At the DFT (PBE) level, lithium zinc carbide (LiZnC12) (space group P6/mmm, No. 191) shows a mean atomic volume of 13.5 Å³/atom.
At the r2SCAN+D3(BJ) level, a 2D slab of Bi2SeTe2 (+1% biaxial strain in its plane) shows an ionization energy of 5.75 eV.
According to HSE06@PBE, HfO4Si (space group P312, No. 149) has a theoretical band gap Eg of 6.38 eV. Measurements on HfO4Si (amorphous) find a band gap of 6.0 eV.
According to DFT (PBEsol), intermetallic Ru3Ir (space group Imm2, No. 44) has a mean atomic volume of 13.5 Å³/atom.
According to vdW-DF-C09, MgZnO2 (space group P3m1) (+1.5% biaxial strain in the (0001) plane) has a mean atomic volume of 12.0 Å³/atom.
According to HSE06 hybrid DFT, lithium copper oxide (Li3Cu5O4) (space group C2, No. 5) has a theoretical band gap Eg of 2.78 eV.
According to DFT (PBEsol), M'-O4TaY has a relative energy vs. the P-4m2 polymorph of -206.9 meV/atom.
According to DFT (PBE), palladium nickel silicide (PdNiSi2) (space group Pmn21, No. 31) has a mean atomic volume of 13.7 Å³/atom.
At the HSE06 hybrid DFT level, CdAlS2Cl (space group P2/m) (on the lattice of CdScS2Cl) shows a theoretical band gap Eg of 1.89 eV.
At the SCAN level, antiperovskite AlCSc3 shows a mean atomic volume of 18.3 Å³/atom.
At the rev-vdW-DF2 level, PHF2 (space group P212121) (at 3 GPa) shows a mean atomic volume of 11.0 Å³/atom.
According to DFT (PBEsol), intermetallic AgIn2Sn2 (space group I4/mmm, No. 139) has a formation enthalpy of 0.00 eV/atom.
According to MS2, L12 Pt3Zn (space group Pm-3m) has a mean atomic volume of 14.4 Å³/atom. Experiment gives it a volume of 14.75 Å³/atom (diffraction).
According to PBE+D4, cubic LaAlO3 (space group Pm-3m) (+3% uniaxial strain along [110], other dimensions held) has a direction-averaged hole mass mh (harmonic mean) of 0.934 m_0, an energy difference ΔE with respect to the unstrained lattice of 10.79 meV/atom and a σ_uniaxial (tensile > 0) of 10.74 GPa.
At the PBE0@PBE level, Hf3ZrO8 (space group P-4m2) (+1.2% biaxial strain in the (001) plane) shows a theoretical Eg^dir of 6.999 eV.
At the DFT (PBE) level, lanthanum lutetium aluminum oxide (LaLuAl2O6) (space group R32, No. 155) (-2.4% biaxial strain in the (0001) plane) shows a mean atomic volume of 10.3 Å³/atom.
According to DFT (PBEsol), ordered Sc0.25Ga0.25Al0.5N (space group P-42m, No. 111) (at 10 GPa) has a lowest Γ-point phonon frequency excluding acoustic modes (imaginary reported as negative) of 205.6 cm^-1 and a direction-averaged optical dielectric constant of 5.621.
At the DFT (PBEsol) level, lutetium tantalum oxide (LuTaO4) (space group P-4m2, No. 115) (at 3 GPa) shows an a of 3.514 Å, a crystallographic density Dx of 10.88 g/cm^3, a minimum first-shell coordination distance d_min of O of 2.011 Å and a dilatation ΔV/V of -1.454 %. When LuTaO4 (phase not stated) at ambient pressure is measured, the density is 9.75 g/cm³.
According to DFT-LDA, cobalt tungsten phosphide (CoWP) (space group Pnma, No. 62) (at 6 GPa) has a theoretical band gap Eg of 0.00 eV.
At the GFN1-xTB (tight binding) level, lonsdaleite Ge (+3.6% biaxial strain in the (10-10) plane, other dimensions held) (remark: without LO-TO splitting) shows an ω_max(Γ) of 210 cm^-1. When unstrained Ge (4-layer polytype, P63/mmc) is measured, the highest zone-centre phonon is 299 cm⁻¹ (powder, Raman).
At the DFT (PBE) level, cadmium zinc sulfide (CdZn5S6) (space group P3m1, No. 156) (+2% biaxial strain in the (0001) plane) shows a mean atomic volume of 21.7 Å³/atom.
According to PBE0@PBE, Al2InGaS6 (space group R3) has a theoretical Eg^dir of 3.156 eV.
According to r2SCAN meta-GGA, ordered Mg0.5Zn0.5Se (space group Pmn21, No. 31) has a direction-averaged hole mass mh (harmonic mean) of 0.439 m_0.
According to DFT (PBE), ordered RbCl0.8I0.2 (space group P4/mmm, No. 123) (at 1.5 GPa) has a theoretical band gap Eg of 4.18 eV.
At the DFT (PBE) level, lanthanum lutetium tantalum oxide (LaLuTa2O8) (space group C2, No. 5) shows an average distance from the Lu site to its 8 nearest neighbors of 2.367 Å.
At the PBE+D3 level, strontium aluminum tin oxide (SrAl2SnO6) (space group I-42m, No. 121) (at 6 GPa) shows an electron effective mass m* of 0.35 m_0.
According to optB86b-vdW, calcite-type BO3V (space group R-3c, No. 167) (spins alternating (0001) planes) has a theoretical band gap Eg of 0.22 eV.
According to PET-MAD-S 1.6 (machine-learned potential), TiSiC2 (space group P3m1) has a mean atomic volume of 11.7 Å³/atom.
According to DFT-LDA, SnMoS2Se2 (space group P3m1) (+0.8% biaxial strain in the (0001) plane) has a mean atomic volume of 20.3 Å³/atom.
According to AM05, Ta3Ge2Si (space group P-3m1) has a near-Fermi-level density of states (DOS, window half-width ≈ 0.2 eV) of 0.649 states/eV per atom.
According to DFT (PBEsol), AsBiGaIn (space group Pmm2, No. 25) has a mean atomic volume of 29.8 Å³/atom.
At the DFT (PBEsol) level, intermetallic HgIn (space group R-3m, No. 166) shows a mean atomic volume of 24.4 Å³/atom. Measurements on it find a volume of 24.34 Å³/atom (diffraction).